| compound | symmetry | system | functional | remark | result | experiment |
|---|---|---|---|---|---|---|
| cubic SrTiO3 | Pm-3m | - | r2SCAN meta-GGA | - | dNN(Ti–O) 1.95 Å; dNN(Sr–O) 2.76 Å | - |
| wurtzite ZnO | P63mc | (11-20) surface, ending in ZnO over ZnO, from the bulk band edges | r2SCAN meta-GGA | - | ionization potential 6.2 eV | ZnO (P63mc): ionisation energy = 7.82 eV (photoemission threshold) |
| AgHg2AlTe4 | I-42m | V_{Hg}, in the growth that favours it most | r2SCAN+rVV10 with HSE06 band edges | - | ΔEf(q = +4) with the Fermi energy at the VBM 2.33 eV; ΔEf(q = +3) with the Fermi energy at the VBM 2.03 eV; ΔEf(q = +2) with the Fermi energy at the VBM 1.94 eV; ΔEf(q = +1) with the Fermi energy at the VBM 1.55 eV; ΔEf(q = 0) with the Fermi energy at the VBM 1.37 eV; ΔEf(q = -2) with the Fermi energy at the VBM 1.75 eV | - |
| CsSmSiS4 | P2_12_12_1 | Si_{S}, site 4a at 0.12 0.07 0.22 | HSE06 hybrid DFT | 4f levels left out | ε(-1/-2) − Ev 3.03 eV; Ec − ε(-1/-2) 0.79 eV | - |
| SnMoO4 | I4_1md | (100) surface plane, O termination above SnMoO2 | r2SCAN meta-GGA | - | surface energy 1.2 J/m2 | - |
| MgHgCd2Se4 | I-42m | V_{Hg}, in the growth that favours it most | r2SCAN+rVV10 with HSE06 band edges | - | formation energy ΔEf with the Fermi level at the center of the bandgap 1.90 eV | - |
| 3R-tungsten diselenide | - | Tb_{W}, in the growth that favours it most | r2SCAN+rVV10 with HSE06 band edges | further charges may be stable | ΔEf(q = +2) with the Fermi energy at the VBM 4.59 eV; ΔEf(q = 0) with the Fermi energy at the VBM 3.65 eV; ΔEf(q = -1) with the Fermi energy at the VBM 3.91 eV | - |
| La3YO6 | R-3 | V_{Y}, site 3a at 0 0 0, in the growth that favours it most | r2SCAN with HSE06 band edges | further charges may be stable | formation energy ΔEf with the Fermi level at the center of the bandgap 1.74 eV | - |
| YRu2Zn20 | Fd-3m | (110) surface plane, 4.5 Zn (out of 5 Zn) termination above 2 Zn | r2SCAN meta-GGA | - | work function Φ 4.3 eV | - |
| Ca3SeS2 | P-3m1 | F_{Se} | DD-RSH-CAM | - | ε(+1/0) − Ev 3.79 eV; Ec − ε(+1/0) 0.05 eV | - |
| Ca3Al2As4 | C2/c | (110) surface plane, As termination above Al | r2SCAN meta-GGA | - | computed Eg,surf 1.44 eV | - |
| cesium sulfamate | P2_1/c | (10-2) surface plane, half a layer of H termination above N, half a layer of H and O | r2SCAN meta-GGA | - | surface energy 0.1 J/m2 | - |
| brannerite-type copper metavanadate | C2/m | (010) surface plane, CuV2O6 termination above CuV2O6 | r2SCAN meta-GGA | - | outward shift δz of outer V atoms with respect to mid-slab -0.17 Å; outward shift δz of outer Cu atoms with respect to mid-slab -0.10 Å | - |
| tin monoxide | Pmn2_1 | Sb_{Sn} | r2SCAN+rVV10 with HSE06 band edges | - | ε(+1/-1) − Ev 1.70 eV; Ec − ε(+1/-1) 0.38 eV | - |
| YScSe3 | C2/m | interstitial Se, in the growth that favours it most | r2SCAN+rVV10 with HSE06 band edges | further charges may be stable | formation energy ΔEf with the Fermi level at the center of the bandgap 1.46 eV | - |
| Hg2ZnTe3 | Cc | Te_{Hg}, site 4a at 0 0.08 0 | HSE06 hybrid DFT | - | ε(+2/+1) − Ev 0.10 eV; Ec − ε(+2/+1) 0.56 eV; ε(+1/0) − Ev 0.27 eV; Ec − ε(+1/0) 0.39 eV | - |
| CuSiF6·4H2O | P2_1/c | (010) surface plane, H termination above H and O | r2SCAN+rVV10 | - | outward shift δz of outer H atoms with respect to mid-slab -0.77 Å | - |
| zinc-blende ZnSe | F-43m | (110) surface plane, ZnSe termination above ZnSe, from the bulk band edges | r2SCAN meta-GGA | - | electron affinity (EA) 4.1 eV | electron affinity = 4.12 eV ((110) face, photoemission ionisation energy minus band gap) |
| Pt2Al3 | P-3m1 | (10-10) surface plane, half a layer of Al termination above PtAl | r2SCAN meta-GGA | - | work function Φ 4.2 eV | - |
| ilmenite-type zinc metastannate | - | O_{i} | HSE06 hybrid DFT | - | ε(+2/+1) − Ev 0.85 eV; Ec − ε(+2/+1) 2.50 eV; ε(+1/0) − Ev 1.09 eV; Ec − ε(+1/0) 2.27 eV; ε(0/-2) − Ev 2.99 eV; Ec − ε(0/-2) 0.36 eV | - |
| cadmium selenide | P6_3mc | H_{i} | HSE06 hybrid DFT | - | ε(+1/0) − Ev 1.54 eV; Ec − ε(+1/0) 0.02 eV | - |
| Pd3Si | Pnma | dilute solid solution of phosphorus | r2SCAN meta-GGA | it replaces Si; with a chemical potential of -2.33 eV for the replaced atom | E_sol relative to the pure solute element -1.95 eV | - |
| Ag2RuO2F4 | C2/m | (001) surface, ending in O over Ag, from the bulk band edges | HSE06 hybrid DFT | - | electron affinity (EA) 5.3 eV | - |
| potassium hexafluoroarsenate | R-3m | Ge_{As} | r2SCAN with HSE06 band edges | further charges may be stable | zero-phonon line for electron capture in charge state 0 4.25 eV; relaxation energy for electron capture in charge state 0 2.73 eV; average phonon energy for electron capture in charge state 0 54 meV; HR factor S, lower limit (e⁻ capture, charge state 0) 50.6; classical barrier for nonradiative electron capture in the 0 charge state 0.21 eV; luminescence peak if a centre of charge 0 captures an electron radiatively 1.52 eV | - |